Relaxed structures from a DFT study of Ta on C's site in Si2CN4 (Aea2)

They can include metastable forms and reference structures, such as a clean host or a free molecule. Learned potentials proposed many of the starting structures, and made any amorphous part.

A periodic cell (C11N48Si24Ta, charge -4, net moment 1 μB), relaxed in DD-RSH-CAM with forces of up to 0.12 eV/Å left:
84
Lattice="10.9346 0 0 5.4673 -6.963 -7.2743 5.4673 6.963 -7.2743" pbc="T T T"
C 16.405 -0.004 -14.311
C 13.613 -0.002 -11.953
N 13.806 -1.178 -11.899
N 19.373 -1.178 -11.939
C 19.193 0 -11.948
N 13.433 1.176 -11.949
N 18.997 1.177 -11.898
Si 13.21 -4.316 -9.663
Si 7.681 -4.183 -9.671
Si 10.45 -2.858 -9.677
Si 15.844 -2.78 -9.698
Si 16.965 2.786 -9.695
Si 11.426 2.852 -9.679
Si 14.191 4.182 -9.674
Si 8.671 4.315 -9.661
N 10.802 -1.189 -9.492
N 15.958 -1.097 -9.53
C 10.938 -0.002 -9.51
C 16.402 0.004 -9.542
N 16.845 1.105 -9.519
N 11.073 1.184 -9.49
N 11.679 -3.794 -8.913
N 17.172 -3.499 -8.935
N 8.949 -3.2 -8.921
N 14.377 -3.217 -8.919
N 7.501 3.222 -8.921
N 12.926 3.196 -8.921
N 15.639 3.51 -8.936
N 10.198 3.787 -8.915
Si 5.993 -4.022 -7.298
Si 8.78 -2.808 -7.262
Si 14.197 -2.823 -7.268
Si 7.679 2.826 -7.27
Si 13.097 2.809 -7.26
Si 15.88 4.024 -7.297
N 5.569 -5.588 -7.231
Si 11.484 -4.151 -7.246
Si 10.392 4.143 -7.248
N 16.296 5.592 -7.225
N 8.469 -1.151 -7.089
N 13.727 -1.204 -7.082
C 8.303 0.027 -7.096
C 13.569 -0.025 -7.092
N 8.142 1.205 -7.082
N 13.406 1.152 -7.08
N 11.111 -5.788 -6.99
N 10.764 5.78 -6.991
N 12.995 -3.785 -6.49
N 7.509 -3.664 -6.493
N 10.273 -3.182 -6.48
N 15.711 -3.045 -6.496
N 6.166 3.051 -6.496
N 11.604 3.176 -6.477
N 14.366 3.667 -6.488
N 8.881 3.786 -6.491
Si 7.657 -4.117 -4.848
Si 13.161 -4.137 -4.817
Si 4.918 -2.786 -4.812
Si 10.413 -2.758 -4.782
Si 6.023 2.784 -4.813
Si 11.459 2.756 -4.776
Si 8.713 4.137 -4.819
Si 14.218 4.116 -4.842
N 5.317 -1.179 -4.537
N 10.751 -1.166 -4.511
C 5.471 -0.002 -4.54
N 5.625 1.176 -4.543
N 11.12 1.17 -4.476
N 6.145 -3.76 -4.08
N 11.645 -3.791 -4.085
N 3.425 -3.177 -4.056
N 8.9 -3.237 -4.076
C 10.938 -0.004 -4.073
N 7.517 3.173 -4.059
N 12.974 3.234 -4.074
N 4.797 3.757 -4.078
N 10.23 3.795 -4.087
N 8.419 -1.193 -2.216
N 2.924 -1.059 -2.244
N 8.031 1.062 -2.239
N 2.506 1.193 -2.209
C 2.106 -0.05 -2.03
C 8.836 0.041 -2.028
Ta 10.938 0.001 -1.156

A periodic cell (C11N48Si24Ta, charge -5), relaxed in DD-RSH-CAM:
84
Lattice="10.9346 0 0 5.4673 -6.963 -7.2743 5.4673 6.963 -7.2743" pbc="T T T"
C 16.404 0 -14.297
N 19.399 -1.169 -11.959
C 13.591 -0.009 -11.96
C 19.218 0.009 -11.96
N 13.41 1.168 -11.964
N 13.781 -1.186 -11.899
N 19.028 1.185 -11.903
Si 13.201 -4.335 -9.661
Si 7.692 -4.163 -9.685
Si 10.454 -2.857 -9.678
Si 15.841 -2.774 -9.71
Si 16.968 2.774 -9.709
Si 11.42 2.856 -9.677
Si 14.183 4.164 -9.684
Si 8.673 4.336 -9.662
N 10.825 -1.189 -9.502
N 15.906 -1.079 -9.532
C 10.937 0 -9.518
C 16.405 0 -9.545
N 16.903 1.08 -9.524
N 11.049 1.188 -9.499
N 11.676 -3.79 -8.905
N 17.193 -3.444 -8.948
N 8.956 -3.172 -8.918
N 14.378 -3.235 -8.928
N 7.497 3.236 -8.927
N 12.919 3.173 -8.919
N 15.616 3.443 -8.947
N 10.198 3.789 -8.907
N 5.555 -5.573 -7.354
N 16.32 5.572 -7.352
Si 5.994 -4.02 -7.332
Si 8.786 -2.798 -7.253
Si 14.199 -2.84 -7.277
Si 7.675 2.839 -7.277
Si 13.088 2.797 -7.254
Si 15.88 4.02 -7.331
Si 11.469 -4.136 -7.232
Si 10.405 4.136 -7.233
N 13.726 -1.219 -7.094
N 8.445 -1.141 -7.082
C 8.3 0.038 -7.097
C 13.575 -0.039 -7.097
N 13.429 1.14 -7.087
N 8.149 1.218 -7.099
N 11.094 -5.78 -6.975
N 10.778 5.78 -6.976
N 12.994 -3.79 -6.493
N 7.507 -3.666 -6.503
N 10.277 -3.146 -6.464
N 15.71 -3.054 -6.5
N 6.163 3.052 -6.5
N 11.597 3.146 -6.465
N 14.367 3.665 -6.501
N 8.88 3.79 -6.493
Si 7.656 -4.116 -4.858
Si 14.218 4.115 -4.857
Si 13.157 -4.131 -4.817
Si 4.92 -2.789 -4.821
Si 6.021 2.787 -4.82
Si 8.717 4.131 -4.817
Si 10.425 -2.677 -4.739
Si 11.45 2.675 -4.739
N 5.326 -1.179 -4.559
C 5.47 -0.001 -4.552
N 5.615 1.178 -4.552
N 10.751 -1.146 -4.344
N 11.122 1.146 -4.342
N 6.141 -3.762 -4.081
N 11.64 -3.808 -4.095
N 3.425 -3.166 -4.06
N 8.892 -3.247 -4.085
N 7.515 3.165 -4.06
N 12.981 3.248 -4.085
N 4.799 3.761 -4.082
N 10.234 3.806 -4.096
C 10.938 -0.001 -3.703
N 8.347 -1.224 -2.204
N 2.956 -1.038 -2.235
N 7.988 1.04 -2.236
N 2.594 1.225 -2.206
C 2.147 -0.006 -2.055
C 8.795 0.007 -2.054
Ta 10.939 -0.002 -1.296

A periodic cell (C11N48Si24Ta, charge +2, net moment 1 μB), relaxed in HSE06 with forces of up to 0.13 eV/Å left:
84
Lattice="10.9346 0 0 5.4673 -6.963 -7.2743 5.4673 6.963 -7.2743" pbc="T T T"
C 16.267 0.109 -14.32
N 13.524 -1.044 -12.297
N 19.378 -1.103 -11.999
C 19.184 0.08 -11.963
C 13.588 0.139 -11.89
N 19 1.264 -11.884
N 13.595 1.293 -11.661
Si 7.65 -4.087 -9.789
Si 13.119 -4.131 -9.697
Si 10.379 -2.799 -9.728
Si 15.866 -2.843 -9.688
Si 11.388 2.847 -9.681
Si 16.89 2.762 -9.747
Si 8.64 4.163 -9.688
Si 14.165 4.179 -9.653
N 10.697 -1.153 -9.499
C 16.476 -0.072 -9.48
C 10.832 0.04 -9.479
N 16.622 1.113 -9.544
N 16.337 -1.26 -9.373
N 10.967 1.232 -9.419
N 17.075 -3.907 -8.972
N 11.608 -3.737 -8.956
N 8.871 -3.219 -8.952
N 14.347 -3.167 -8.961
N 7.453 3.153 -8.956
N 12.907 3.206 -8.955
N 15.644 3.641 -8.954
N 10.175 3.885 -8.966
Si 6.086 -4.286 -7.277
Si 11.465 -4.055 -7.275
Si 8.729 -2.802 -7.283
Si 14.236 -2.824 -7.282
Si 7.629 2.719 -7.294
Si 13.042 2.808 -7.286
Si 15.844 3.896 -7.281
Si 10.3 4.257 -7.297
N 6.476 -6.021 -7.112
N 8.322 -1.184 -7.065
C 8.294 0.009 -7.061
Ta 7.292 6.216 -7.069
N 11.138 -5.715 -7.016
N 14.006 -1.159 -7.016
C 13.672 -0.002 -7.041
N 8.291 1.212 -7.007
N 13.341 1.158 -7.024
N 5.72 5.397 -7.018
N 10.359 5.939 -7.026
N 11.528 3.306 -6.553
N 8.697 3.94 -6.594
N 7.534 -3.761 -6.478
N 12.964 -3.703 -6.527
N 15.708 -3.408 -6.526
N 10.235 -3.119 -6.519
N 6.086 2.872 -6.531
N 14.308 3.736 -6.546
Si 13.106 -4.085 -4.859
Si 4.913 -2.854 -4.882
Si 11.383 2.935 -4.879
Si 8.628 4.204 -4.867
Si 14.181 4.207 -4.898
Si 7.666 -4.01 -4.785
Si 10.395 -2.71 -4.845
N 5.333 -1.227 -4.755
Si 5.948 2.728 -4.814
N 10.806 -1.083 -4.622
C 5.5 -0.052 -4.606
C 10.912 0.113 -4.639
N 11.03 1.308 -4.598
N 5.666 1.121 -4.396
N 6.12 -3.783 -4.083
N 11.585 -3.733 -4.114
N 3.369 -3.071 -4.096
N 8.867 -3.036 -4.08
N 7.453 3.241 -4.098
N 12.894 3.333 -4.137
N 4.728 3.75 -4.123
N 10.155 3.916 -4.131
N 2.67 1.18 -2.554
C 2.669 0.038 -2.284
N 8.034 1.207 -2.187
C 8.226 0.024 -2.13
N 8.424 -1.156 -2.018
N 2.617 -1.142 -1.836

A periodic cell (C11N48Si24Ta, charge +2, net moment 1 μB), relaxed in DD-RSH-CAM with forces of up to 0.20 eV/Å left:
84
Lattice="10.9346 0 0 5.4673 -6.963 -7.2743 5.4673 6.963 -7.2743" pbc="T T T"
C 16.279 0.098 -14.339
N 13.533 -1.046 -12.312
N 19.387 -1.106 -12.012
C 19.172 0.067 -11.976
C 13.58 0.135 -11.913
N 18.962 1.24 -11.905
N 13.564 1.282 -11.702
Si 7.654 -4.075 -9.767
Si 13.12 -4.134 -9.688
Si 10.39 -2.799 -9.722
Si 15.857 -2.832 -9.688
Si 11.401 2.846 -9.676
Si 16.89 2.767 -9.737
Si 8.646 4.151 -9.668
N 16.622 1.117 -9.572
Si 14.172 4.18 -9.643
N 10.688 -1.146 -9.524
C 16.447 -0.057 -9.51
C 10.849 0.036 -9.506
N 11.012 1.219 -9.459
N 16.274 -1.234 -9.415
N 17.085 -3.851 -8.955
N 11.621 -3.722 -8.94
N 8.89 -3.224 -8.941
N 14.359 -3.193 -8.945
N 7.445 3.164 -8.936
N 12.906 3.229 -8.938
N 15.642 3.632 -8.937
N 10.173 3.852 -8.948
Si 6.087 -4.24 -7.266
Si 11.472 -4.069 -7.269
Si 8.748 -2.805 -7.275
Si 14.229 -2.818 -7.274
Si 7.632 2.716 -7.28
Si 13.05 2.809 -7.278
Si 15.851 3.895 -7.27
Si 10.306 4.25 -7.289
N 6.437 -5.988 -7.106
N 8.374 -1.18 -7.084
C 8.307 0.003 -7.079
C 13.657 -0.001 -7.065
N 5.715 5.406 -7.058
Ta 7.264 6.235 -7.074
N 11.166 -5.738 -7.04
N 13.988 -1.151 -7.046
N 8.263 1.197 -7.029
N 13.326 1.151 -7.048
N 10.357 5.938 -7.049
N 8.712 3.921 -6.575
N 7.538 -3.738 -6.466
N 12.962 -3.697 -6.512
N 15.705 -3.381 -6.511
N 10.239 -3.151 -6.499
N 6.097 2.889 -6.513
N 11.545 3.32 -6.537
N 14.323 3.72 -6.529
Si 13.113 -4.096 -4.853
Si 4.913 -2.845 -4.861
Si 11.389 2.925 -4.873
Si 8.626 4.196 -4.859
Si 14.181 4.199 -4.886
Si 7.674 -4.004 -4.778
Si 10.405 -2.721 -4.835
Si 5.948 2.727 -4.803
N 5.279 -1.209 -4.727
C 10.911 0.104 -4.66
N 10.773 -1.081 -4.646
C 5.474 -0.043 -4.592
N 11.06 1.289 -4.624
N 5.665 1.12 -4.4
N 6.138 -3.756 -4.07
N 11.609 -3.714 -4.095
N 3.381 -3.108 -4.069
N 8.89 -3.068 -4.061
N 7.448 3.247 -4.084
N 12.892 3.331 -4.116
N 4.731 3.75 -4.113
N 10.146 3.884 -4.12
N 2.631 1.179 -2.517
C 2.661 0.041 -2.272
C 8.228 0.026 -2.158
N 8.012 1.197 -2.208
N 8.447 -1.145 -2.061
N 2.627 -1.138 -1.837

A periodic cell (C11N48Si24Ta, charge +2, atomic moments summing to 0.7 μB), relaxed in r2SCAN with forces of up to 0.12 eV/Å left:
84
Lattice="10.9346 0 0 5.4673 -6.963 -7.2743 5.4673 6.963 -7.2743" pbc="T T T"
C 16.612 -0.144 -14.328
N 19.287 1.051 -12.259
C 13.611 -0.088 -11.973
N 13.394 1.098 -12.018
N 13.812 -1.276 -11.882
C 19.209 -0.138 -11.869
N 19.18 -1.303 -11.635
Si 15.91 -2.755 -9.757
Si 14.222 4.11 -9.798
Si 13.233 -4.157 -9.695
Si 10.485 -2.849 -9.674
Si 11.496 2.808 -9.732
Si 16.927 2.843 -9.681
Si 8.746 4.128 -9.692
Si 7.697 -4.182 -9.644
N 16.202 -1.105 -9.589
C 11.058 -0.043 -9.47
C 16.311 0.087 -9.48
N 11.197 1.156 -9.508
N 10.925 -1.243 -9.383
N 16.404 1.284 -9.325
N 11.691 -3.91 -8.971
N 17.152 -3.63 -8.955
N 8.961 -3.208 -8.956
N 14.405 -3.123 -8.962
N 7.522 3.146 -8.966
N 12.998 3.247 -8.955
N 10.26 3.735 -8.957
N 15.734 3.936 -8.978
Si 11.598 -4.295 -7.302
Si 6.014 -3.879 -7.28
Si 8.841 -2.821 -7.284
Si 14.228 -2.701 -7.293
Si 7.622 2.808 -7.285
Si 13.145 2.82 -7.289
Si 10.398 4.04 -7.275
Si 15.779 4.317 -7.279
Ta 14.53 -6.211 -7.06
N 11.698 -6.005 -7.056
C 13.565 0.003 -7.07
N 13.572 1.203 -7.093
N 15.362 6.037 -7.12
N 16.111 -5.356 -7.007
N 8.614 -1.158 -6.998
N 13.532 -1.207 -6.995
C 8.218 -0.01 -7.026
N 7.821 1.136 -7.008
N 10.706 5.71 -6.995
N 13.182 -3.933 -6.583
N 10.34 -3.385 -6.554
N 7.553 -3.723 -6.547
N 15.781 -2.829 -6.53
N 11.636 3.114 -6.518
N 6.16 3.427 -6.534
N 8.903 3.679 -6.531
N 14.333 3.773 -6.471
Si 7.68 -4.206 -4.902
Si 13.25 -4.205 -4.856
Si 10.492 -2.971 -4.888
Si 6.008 2.868 -4.892
Si 8.76 4.072 -4.866
Si 4.985 -2.705 -4.805
N 5.541 1.248 -4.807
Si 11.476 2.694 -4.844
Si 14.196 4.018 -4.773
C 10.972 -0.139 -4.666
N 10.873 -1.344 -4.64
C 5.409 0.069 -4.602
N 11.058 1.067 -4.632
N 5.266 -1.106 -4.342
N 11.714 -3.945 -4.126
N 6.201 -3.74 -4.126
N 8.979 -3.345 -4.139
N 3.478 -3.223 -4.096
N 13.006 3.015 -4.076
N 7.558 3.061 -4.104
N 10.279 3.716 -4.119
N 4.816 3.806 -4.08
N 8.268 -1.165 -2.607
C 8.289 -0.018 -2.309
N 2.889 -1.216 -2.165
C 2.69 -0.028 -2.102
N 2.484 1.158 -1.971
N 8.348 1.163 -1.862

A periodic cell (C11N48Si24Ta, charge -2, atomic moments summing to 0.6 μB), relaxed in r2SCAN with forces of up to 0.16 eV/Å left:
84
Lattice="10.9346 0 0 5.4673 -6.963 -7.2743 5.4673 6.963 -7.2743" pbc="T T T"
C 16.45 -0.032 -14.31
Ta 12.179 0.166 -14.338
C 13.457 -0.205 -12.454
N 13.187 1.058 -12.528
N 19.222 -1.258 -11.772
C 19.116 -0.052 -11.841
N 18.978 1.148 -11.829
N 13.972 -1.112 -11.735
Si 13.174 -4.17 -9.704
Si 10.418 -2.879 -9.706
Si 15.853 -2.743 -9.718
Si 11.428 2.804 -9.704
Si 16.96 2.876 -9.67
Si 14.18 4.065 -9.713
Si 8.726 4.333 -9.703
Si 7.632 -4.264 -9.604
N 10.773 -1.236 -9.468
N 16.048 -1.08 -9.486
C 10.934 -0.041 -9.489
C 16.387 0.072 -9.462
N 11.095 1.156 -9.448
N 16.726 1.227 -9.376
N 17.125 -3.556 -8.956
N 11.656 -3.819 -8.942
N 8.928 -3.276 -8.949
N 14.36 -3.181 -8.944
N 12.946 3.149 -8.932
N 7.508 3.327 -8.935
N 10.234 3.788 -8.943
N 15.677 3.755 -8.933
Si 11.487 -4.173 -7.265
Si 5.912 -3.926 -7.285
Si 8.762 -2.78 -7.309
Si 14.147 -2.772 -7.277
Si 13.14 2.819 -7.252
Si 7.681 2.875 -7.288
Si 10.41 4.126 -7.267
N 8.574 -1.103 -7.209
C 8.376 0.083 -7.176
Si 15.916 4.167 -7.238
N 13.483 -1.21 -7.138
C 13.528 -0.006 -7.087
N 8.224 1.277 -7.108
N 11.101 -5.795 -6.998
N 5.37 -5.449 -6.987
N 13.549 1.197 -6.987
N 10.88 5.732 -7.003
N 5.583 5.667 -6.944
N 13.004 -3.828 -6.51
N 7.451 -3.52 -6.514
N 10.252 -3.216 -6.522
N 15.687 -2.842 -6.532
N 6.139 3.022 -6.535
N 11.61 3.13 -6.498
N 14.351 3.787 -6.506
N 8.88 3.856 -6.515
Si 7.595 -4.202 -4.948
Si 13.174 -4.168 -4.825
Si 10.373 -2.903 -4.836
Si 4.931 -2.767 -4.827
Si 6.025 2.785 -4.848
Si 11.47 2.758 -4.813
Si 14.187 4.084 -4.815
Si 8.747 4.204 -4.832
N 10.594 -1.243 -4.553
C 10.839 -0.061 -4.588
N 11.049 1.128 -4.58
C 5.541 -0.016 -4.46
N 5.445 -1.214 -4.402
N 5.678 1.181 -4.446
N 6.125 -3.823 -4.11
N 11.644 -3.795 -4.092
N 8.887 -3.399 -4.088
N 3.425 -3.163 -4.089
N 13.008 3.035 -4.063
N 7.534 3.196 -4.1
N 4.792 3.747 -4.105
N 10.264 3.775 -4.101
N 3.046 -0.96 -2.435
N 8.309 -1.25 -2.317
C 8.203 -0.048 -2.274
N 8.077 1.153 -2.209
C 2.429 -0.204 -1.567
N 2.186 1.131 -1.614
